formula & symmetry & case & functional & remark & result & experimental value \\
\hline
RuPdNi$_2$Ge$_2$ & P4mm & - & LDA & - & average volume per atom 12.8 Å^3/atom & - \\
CaCdOS & P6$_3$mc & - & r2SCAN & - & harmonic mean of the directional hole effective masses 0.569 m_e & - \\
CuGaCl$_4$ & I$\bar{4}$ & - & HSEsol & - & electron effective mass 0.48 m_e & - \\
PtAg$_3$ & C2/m & - & PBEsol & - & bulk modulus B$_0$ 154 GPa & - \\
orthorhombic dicadmium stannate & - & - & HSE06 & - & a-axis lattice constant 5.568 angstrom; cell parameter along the b axis 9.969 angstrom; unit cell dimension c 3.194 angstrom; crystal density 7.634 g/cm^3; nearest-neighbor distance averaged over all atoms 2.123 angstrom; mean nearest-neighbour (NN) distance of tin for a coordination number of 6 2.082 angstrom & a = 5.546, b = 9.888, c = 3.193 Å (diffraction, on the paper's own axes) \\
NbOsAs & F-43m & - & TPSSh & - & calculated E$_g$^dir 2.044 eV & - \\
HfTaW$_2$Mo$_4$ & P4/mmm & - & optPBE-vdW & doubtful: it includes the strain energy of another functional's geometry & E$_f$ -0.10 eV per atom & - \\
GaAlB2As4 & Amm2 & - & PBEsol & without LO-TO splitting & highest Γ-point phonon frequency 608 1/cm & - \\
stannite copper zinc tin selenide & - & under biaxial strain of +2% in the (110) plane & r2SCAN+D3(BJ) & - & average volume per atom 23.2 Å^3/atom & unstrained Cu2ZnSnSe4 (I-42m): volume 22.93 Å³/atom (diffraction) \\
Mg$_2$Zr$_2$Au$_2$AgZn & P$\bar{4}$m2 & - & rVV10 & - & E$_f$ -0.42 eV per atom & - \\
MgSc2ZrO & P4/mmm & - & r2SCAN & - & DOS within ~0.4 eV of E$_F$ 0.616 states/eV per atom & - \\
Ga$_3$Al$_2$P$_2$Bi$_3$ & R3m & - & r2SCAN & - & DOS within ~0.2 eV of E$_F$ 0.063 states/eV per atom & - \\